Simulation summary

Task: estimate the PBEsol result for Zn2AlTaO6 (space group Fm-3m, no. 225).
Answer: cell volume per atom 10.8 Å³/atom

Task: estimate the GW (G₀W₀@PBE) result for tetragonal ZrO2.
Answer: calculated smallest direct gap 5.579 eV
In experiments on ZrO2 (tetragonal, P42/nmc), the smallest direct gap is 5.87 eV (film, nanostructure, 5 nm layers in Al2O3 nanolaminate, Al2O3 absorption subtracted, optical transmission and reflection).

Task: estimate the PBEsol result for MgZrN2 (space group R-3m, no. 166) (remark: without LO-TO splitting).
Answer: top zone-centre optical mode 627 1/cm

Q: What does HSE06 give for a two-dimensional crystal of GeSc2Se4 (-0.75% in-plane biaxial strain)?
A: The calculated Eg is 0.61 eV.

Q: What does PBE+U give for Zn2InMn3O8 (space group R-3m, no. 166)?
A: The magnetization M is 0.86 μB/atom.

Q: What does r²SCAN give for a two-dimensional crystal of InS?
A: The ionisation energy is 6.68 eV.

Task: estimate the rigid-ion Morse (force field) result for CaZnO2 (space group P-4m2, no. 115) (remark: doubtful: it relaxed to a cell whose proportions differ from the given one's by over 8%).
Answer: cell volume per atom 12.6 Å³/atom

Task: estimate the PBE result for Li3CuF6 (space group Pna21, no. 33).
Answer: cell volume per atom 10.3 Å³/atom

Q: What does LDA give for TiBrCl (space group P4/nmm, no. 129)?
A: The magnetization M is 0.67 μB/atom.

Task: estimate the r²SCAN result for Zr6CN3 (space group R3, no. 146) (+0.75% uniaxial strain parallel to [0001]).
Answer: cell volume per atom 14.8 Å³/atom

Task: estimate the PET-OMat-S (machine-learned potential) result for Pt3Co2Al5 (space group C2/m, no. 12) (remark: without LO-TO splitting).
Answer: top zone-centre optical mode 340 1/cm

Q: What does PBEsol give for MoFeB2 (space group Pmc21, no. 26) (-1% biaxial strain parallel to (100))?
A: The cell volume per atom is 9.0 Å³/atom.

Q: What does revPBE give for 4H-SiC (space group P63mc) (+0.5% biaxial strain in the (0001) plane)?
A: The hole effective mass (harmonic mean over directions) is 0.599 m₀, the E(ε) − E(0) is 0.701 meV/atom and the average in-plane stress (tensile positive) is 2.777 GPa.
In experiments on unstrained SiC (4H, P63mc), the hole mass is 1 m_e (300 K).

Task: estimate the HSE06@PBE result for SnSi5C6 (space group P3m1) (-1.5% uniaxial strain along [11-20]).
Answer: calculated Eg 1.37 eV

Q: What does r2SCAN+rVV10 give for SbFeO3 (space group R3m, no. 160) (-1.5% uniaxial strain parallel to [0001])?
A: The electron effective mass m* is 2.56 m₀.

Task: estimate the PBEsol result for CsCdBr3 (space group P63/mmc) (+1% uniaxial strain along [0001]).
Answer: cell volume per atom 33.9 Å³/atom
As measured, unstrained CsCdBr3 (P63mc) has a volume of 34.87 Å³/atom (293 K, diffraction).

Task: estimate the PBEsol result for LuRuB (space group P-62m, no. 189) (+1% biaxial strain parallel to (0001)) (remark: doubtful).
Answer: electronic DOS in a window of about ±0.2 eV centered on the Fermi energy 0.768 states/eV per atom and E(ε) − E(0) 2.287 meV/atom

Task: estimate the PBE result for orthorhombic MnP (space group Pnma) (+1.5% uniaxial strain along [010]).
Answer: maximum first-shell bond length around phosphorus 2.645 Å and avg. transverse strain εT -0.320 %

Q: What does PBEsol give for LiBGeO4 (space group I-4) (+2.4% biaxial strain in the (001) plane)?
A: The electron effective mass m* is 0.58 m₀.

Q: What does r²SCAN give for Sr2PtO2S2 (space group Imm2, no. 44) (remark: doubtful)?
A: The electronic DOS in a window of about ±0.2 eV centered on the Fermi energy is 0.082 states/eV per atom.

Q: What does PBE+D3(BJ) give for CuBiBr2I2 (space group P2/m, no. 10) (remark: without LO-TO splitting)?
A: The top zone-centre optical mode is 164 1/cm.

Task: estimate the PBEsol result for face-centered cubic Co.
Answer: electronic DOS in a window of about ±0.2 eV centered on the Fermi energy 1.138 states/eV per atom, mean Fermi speed 3.769 10⁵ m/s, spin polarisation near the Fermi level -74.11 %, VRH shear modulus G 115.0 GPa, Young's modulus (Voigt–Reuss–Hill average) 297.6 GPa and C11 332.1 GPa
Experimentally, it has a Young's modulus of 199.7 GPa (β (fcc), 298 K) and a C11 of 225 GPa (298 K). Experimentally, Co (P63/mmc) has a shear modulus of 76.5 GPa.

Task: estimate the PBE result for Y3ScCu4 (space group Im-3m, no. 229) (+3% biaxial strain parallel to (001)).
Answer: calculated Eg 0.00 eV

Q: What does r²SCAN give for KW2O4 (space group Fd-3m, no. 227) (pressure: 3 GPa)?
A: The electronic DOS in a window of about ±0.4 eV centered on the Fermi energy is 1.067 states/eV per atom.

Task: estimate the LDA result for Ge3Si3N8 (space group R3, no. 146).
Answer: electron effective mass m* 0.38 m₀

Task: estimate the LDA result for Ge7Sn (space group P3m1).
Answer: cell volume per atom 24.0 Å³/atom

Q: What does LDA give for CsMgBi (space group P4/nmm)?
A: The Debye temperature (elastic) is 145.2 K.

Q: What does PET-OMAD-S (machine-learned potential) give for Sn2Ge3Se3Te2 (space group R3m, no. 160) (-1.2% uniaxial strain parallel to [010])?
A: The E(ε) − E(0) is 0.484 meV/atom and the σ (uniaxial, tension positive) is -0.526 GPa.

Q: What does LDA give for TaNb2CN2 (space group C2, no. 5) (+1.2% biaxial strain parallel to (100))?
A: The E(ε) − E(0) is 6.043 meV/atom and the average in-plane stress (tensile positive) is 7.554 GPa.

Q: What does PBEsol give for Ga2TeS (space group P4/mmm) (at 4 GPa)?
A: The cell volume per atom is 20.1 Å³/atom.

Task: estimate the r²SCAN result for Zr2N2S (space group P63/mmc, no. 194).
Answer: static εr 21.7

Q: What does SevenNet-0 (machine-learned potential) give for SnSi4Ge5 (space group Imm2)?
A: The lowest zone-center optical phonon frequency (negative if imaginary) is 48.22 1/cm.